Formula & Symmetry & Functional & Site-resolved spin magnetic moment of Fe [Bohr magnetons] & measured \\
\hline
Heusler Co$_2$FeGa & - & r²SCAN & 2.96 & - \\
magnesium ferrite & Imma, #74 & BEEF-vdW & 3.60 & MgFe2O4 (spinel, Fd-3m): ordered moment = 3.89 μB (for Fe, Fe3+ on tetrahedral A site, 14 mol% Mg on A sites, neutron diffraction) \\
BaFe$_2$Se$_3$ & Pnma, #62 & optB86b-vdW & 2.29 & ordered moment = 2.8 μB (orthorhombic Pnma, powder, for Fe, neutron scattering) \\
cadmium ferrite (CdFe$_2$O$_4$) & - & r²SCAN & 3.90 & - \\